Computed values

rutile WO2 in P42/mnm was studied in SOGGA, where its mean atomic volume equals 10.9 Å³ per atom. Experiment gives WO2 (P21/c) a volume of 11.09 Å³/atom (diffraction).
Within GGA-PBEsol, Br<sub>2</sub>Li<sub>4</sub>O in #69 is found to have a mean atomic volume of 14.6 Å³ per atom.